First-principles data

1. anti-La2O3-type Mg3Sb2: vdW-DF-cx E_form -0.40 eV/atom [measured: formation enthalpy -68 kcal/mol]
2. orthorhombic V4Ag11KO16 [No. 61]: hybrid DFT (HSE06) average volume per atom 15.1 Å³/atom
3. thenardite-type cadmium orthosilicate: PET-MAD, Reuss's bound at 300 K, on a structure that the potential relaxed and DFT didn't incompressibility 116 GPa [measured: bulk modulus 119.5 GPa (thenardite structure, high-pressure structure refinement)]
4. B2 CoTi [No. 221]: DFT (LDA) site-resolved spin magnetic moment of Ti 0.00 μ_B, site-resolved spin magnetic moment of Co 0.00 μ_B
5. rhombohedral bismuth triiodide: vdW-DF2 average volume per atom 48.3 Å³/atom [measured: volume 42.23 Å³/atom (diffraction)]
6. sulvanite (VCu3S4): rev-vdW-DF2 (remark: without LO-TO splitting) maximum zone-center phonon frequency (no LO-TO splitting) 435 1/cm
7. TlTiO(PO4) [Pna21]: BLYP (remark: of the electrons alone, at long wavelengths) refractive index 2.08, birefringence Δn 0.0604
8. perovskite gadolinium manganite: r2SCANh calculated min. direct gap 1.35 eV
9. orthorhombic Cu2Y [No. 74]: HSE06+D3 cell length a 4.371 angstrom, unit cell dimension b 6.607 angstrom, unit-cell edge length c 7.031 angstrom [measured: a = 4.308, b = 6.891, c = 7.303 Å (diffraction, on the paper's own axes)]
10. rutile cobalt(II) fluoride: rev-vdW-DF2 site-resolved spin magnetic moment of Co 2.50 μ_B [measured: ordered moment 2.57 μB (rutile, powder, for Co, neutron diffraction)]
11. xenotime erbium phosphate: revPBE+D3 cell length a 6.855 angstrom, unit-cell edge length c 6.010 angstrom [measured: a = 6.863, c = 6.007 Å (zircon)]
12. α-AgGaO2 [R-3m]: MS2 calculated min. direct gap 1.98 eV [measured: AgGaO2 (β, cristobalite structure, Pna21): band gap 2.18 eV]
13. indium arsenide: vdW-DF2 cell length a 6.375 angstrom [measured: a = 6.058 Å (zincblende, 300 K)]
14. tetragonal CsO2 [I4/mmm]: r2SCAN0 (remark: in its own antiferromagnetic order) magnetic moment 0.00 μ_B/atom
15. lorandite (TlAsS2), geometry from r2SCAN plus rVV10 nonlocal correlation: r2SCAN0 calculated min. direct gap 3.21 eV [measured: band gap 1.8 eV (lorandite)]
16. chalcopyrite cadmium silicon arsenide, structure relaxed at the r²SCAN level: DD-r2SCANH with spin-orbit coupling calculated min. direct gap 1.45 eV [measured: band gap 1.6 eV]